DFT results

Ir$_5$RhSi$_4$ (C2/m, monoclinic), +3.6% biaxial (001) strain at constant perpendicular cell length by DFT-PBEsol (remark: without LO-TO splitting) -> top zone-centre optical mode 421 cm-1
InGaSSe (P6$_3$mc, hexagonal), [1-100]–[0001] shear strain: +0.75% by r²SCAN+D3(BJ) -> energy difference ΔE with respect to the unstrained lattice 0.039 meV per atom, tangential stress 0.064 GPa
Sr$_2$Au$_2$NiO$_2$Se$_2$ (I4/mmm, tetragonal) by AM05 -> DOS within ~0.2 eV of E$_F$ 0.607 states/eV per atom, DOS spin polarization near E$_F$ -43.87 %
CsZnAs (P4/nmm, tetragonal) by DFT-PBEsol -> cell volume per atom 27.7 Å³/atom
LaRu$_2$GeSi (I4mm, tetragonal) by DFT (r2SCAN) -> crystallographic density D$_x$ 8.008 g/cm³, average nearest-neighbor distance 2.563 Å, a-axis length 4.263 Å, cell parameter along the c axis 10.08 Å, average distance from the Ru site to its 4 nearest neighbors 2.407 Å
LaYMo2N6 (Amm2), -0.75% biaxial strain in the (010) plane by DFT (r2SCAN) (remark: doubtful) -> average ε$_∞$ 8.608, static refractive index n(0) averaged over directions 2.934
Si$_5$C (I-4m2, tetragonal), at 5 gigapascals by DFT (r2SCAN) -> volume change -3.869 %
chalcostibite copper antimony disulfide, at 8 gigapascals by DFT (r2SCAN) (remark: without LO-TO splitting) -> top zone-centre optical mode 392 cm-1; vs lab value: CuSbS2 (orthorhombic chalcostibite, Pnma): highest zone-centre phonon = 332 cm⁻¹ (film, Raman spectroscopy)
K$_3$La$_3$S$_3$Te$_2$Se (Cm, monoclinic) by DFT-PBEsol -> longitudinal wave speed c$_L$ in a polycrystal 3.771 km/s, transverse sound velocity v$_t$ of the polycrystalline aggregate 2.163 km/s, elastic Debye temperature θ$_D$ 226.1 K
Na$_2$SrGeBr$_6$ (R3, rhombohedral) by PET-OMAD-S (machine-learned potential) -> cell volume per atom 31.1 Å³/atom
Sr4Sb2O (I4mm), +2.4% biaxial strain in the (001) plane, other dimensions held by DFT (r2SCAN) -> lowest ω$_{opt}$(Γ) (< 0 if imaginary) 50.52 cm-1, average ε$_∞$ 7.108, static refractive index n(0) averaged over directions 2.666
KTaF6 (Fm-3m) by DFT (r2SCAN) (remark: doubtful) -> electron band mass 8.00 m₀
Nb$_2$Cr$_3$Mo (R-3m, rhombohedral), +1% biaxial (0001) strain at constant perpendicular cell length by DFT-PBEsol -> lowest ω$_{opt}$(Γ) (< 0 if imaginary) 154.2 cm-1
MnP-type tungsten phosphide (Pnma, orthorhombic), ε = +2% along [100], all other strain components zero by hybrid DFT (HSE06) -> calculated E$_g$ 0.00 eV; vs lab value: unstrained WP (Pnma): band gap = 0 eV (a metal, no gap)
Cu$_2$POF$_5$ (Imm2, orthorhombic) by SevenNet-0 (machine-learned potential) -> cell volume per atom 15.1 Å³/atom
GaP (Cmc21) by DFT (r2SCAN) -> calculated E$_g$ 1.74 eV; vs lab value: GaP (zincblende, F-43m): band gap = 2.3 eV (300 K)
sodium dititanate (C2/m, monoclinic) by DFT (r2SCAN) -> E$_f$ -2.86 eV atom⁻¹; vs lab value: Na2Ti2O5 (phase not stated): formation enthalpy = -2539.7 kJ/mol (298 K)
MgHg$_3$S$_2$Se$_2$ (R3m, rhombohedral) by MACE-MPA-0 (machine-learned potential) (remark: without LO-TO splitting) -> top zone-centre optical mode 220 cm-1
Cs$_2$AgRhCl$_6$ (P-3m1, trigonal), biaxially strained by +2% in the (10-10) plane by DFT-PBEsol -> lowest ω$_{opt}$(Γ) (< 0 if imaginary) 41.82 cm-1, average ε$_∞$ 3.303, static refractive index n(0) averaged over directions 1.817
tau-manganese aluminum (P4/mmm, tetragonal), ε_[100] = +1%, uniaxial by hybrid DFT (HSE06) -> DOS within ~0.2 eV of E$_F$ 0.341 states/eV per atom, DOS spin polarization near E$_F$ -42.96 %, largest single-site spin moment (m$_{max}$) 3.934 μB; vs lab value: unstrained MnAl (τ, P4/mmm): ordered moment = 1.94 μB (for Mn)
Ti3Zn2In (P4/mmm) by r²SCAN+SOC -> E$_f$ -0.22 eV atom⁻¹
YSc$_2$In$_2$N$_5$ (R-3m, rhombohedral), biaxially strained by -0.75% in the (0001) plane by DFT (r2SCAN) -> a-axis length 3.288 Å, cell parameter along the c axis 39.84 Å, crystallographic density D$_x$ 6.391 g/cm³, average nearest-neighbor distance 2.304 Å, smallest first-neighbour distance of scandium 2.267 Å, longest Sc bond length in the first coordination shell 2.296 Å
CdAlSbSe (R3m, rhombohedral), biaxially strained by -1.2% in the (0001) plane by TASK -> calculated minimum direct energy gap 1.586 eV
SrInSiH (P3m1, trigonal) by MACE-MPA-0 (machine-learned potential) -> cell volume per atom 21.0 Å³/atom
SbSBr (C2/m), at 2 GPa by vdW-DF2 (remark: without LO-TO splitting) -> top zone-centre optical mode 287 cm-1
CsK$_2$Rb$_2$F$_5$ (C2/m, monoclinic), ε_[001] = -2%, uniaxial by DFT (r2SCAN) -> cell volume per atom 21.7 Å³/atom
BAl$_6$N$_6$As (R3m, rhombohedral) by DFT-PBEsol -> lowest ω$_{opt}$(Γ) (< 0 if imaginary) 33.03 cm-1
cubic perovskite BaMoO3 (Pm-3m), +1% uniaxial strain along [001], other dimensions held by DFT-PBEsol -> DOS within ~0.2 eV of E$_F$ 0.373 states/eV per atom, energy difference ΔE with respect to the unstrained lattice 1.052 meV per atom, applied uniaxial stress (σ > 0 for tension) 2.762 GPa
ZrRuPdSi$_2$ (I-4m2, tetragonal) by hybrid DFT (HSE06) -> cell volume per atom 15.3 Å³/atom
Al7NP3As3 (R3m) by WC (remark: doubtful: it includes the strain energy of another functional's geometry) -> E$_f$ -0.51 eV atom⁻¹
Zr$_2$TaC$_2$ (C2/c, monoclinic), lattice fixed to that of Ti$_2$TaC$_2$ by DFT-PBEsol -> calculated E$_g$ 0.00 eV
TaPd$_2$Al (P4/mmm, tetragonal) by hybrid DFT (HSE06) -> E$_f$ -0.70 eV atom⁻¹